First-principles data

Q: What does SevenNet-0 (machine-learned potential) give for Mn6PdFe2 (C2/m, no. 12) (remark: not the ground state)?
A: The frequency of the lowest Γ-point optical mode (negative values denote imaginary frequencies) is 72.69 cm^-1.

Q: What does TPSSh give for Cd2SiGeP3Sb (P1)?
A: The computed minimum direct band gap is 1.302 eV.

Q: What does PBEsol give for Ru2Ni2Cu2AlGa (P4mm)?
A: The ρ is 9.335 g/cm^3, the nearest-neighbor distance averaged over all atoms is 2.477 Å, the a is 2.920 Å, the cell parameter along the c axis is 11.34 Å and the ⟨d⟩ from the Ni site to its 8 NNs is 2.456 Å.

Q: What does HSE06 give for BiIn (P-6m2, no. 187) (remark: doubtful: it relaxed to a cell whose proportions differ from the given one's by over 8%)?
A: The mean atomic volume is 29.2 A^3/atom.
As measured, BiIn (P4/nmm) has a volume of 29.88 Å³/atom (diffraction).

Q: What does PBEsol give for Co8Ir (I4/mmm, no. 139)?
A: The average DOS within approximately ±0.2 eV of the Fermi level is 1.302 states/eV per atom, the spin polarization P close to the Fermi level is -46.05 % and the maximum spin magnetic moment on a single atom is 1.607 μ_B.

Task: estimate the PBEsol+DMFT result for TiV3C2N2 (P-6m2).
Answer: computed energy gap 0.00 eV

Task: estimate the r²SCAN result for Al3Co2Cu (I4/mmm, no. 139).
Answer: mean atomic volume 11.8 A^3/atom

Q: What does PBEsol give for GeIn2S4 (C2/m, no. 12)?
A: The mean atomic volume is 21.8 A^3/atom.

Task: estimate the DD-RSH-CAM result for LiNbO3-type MgTiO3 (R3c) (-2% biaxial strain in the (0001) plane).
Answer: computed energy gap 6.68 eV
Experiment gives unstrained MgTiO3 (R-3) a band gap of 3.7 eV (298 K).

Task: estimate the mBEEF result for Ga4Ti5Hf (P4/m, no. 83) (at the lattice parameters of HfTi5Si4).
Answer: average DOS within approximately ±0.2 eV of the Fermi level 1.170 states/eV per atom

Task: estimate the DD-r²SCANH result for C2H4N2S2 (P21/c, no. 14) (pressurized to 2 GPa).
Answer: computed energy gap 3.98 eV

Task: estimate the LDA result for MgSnS2 (P4/nmm).
Answer: harmonic mean of the directional hole effective masses 0.575 m0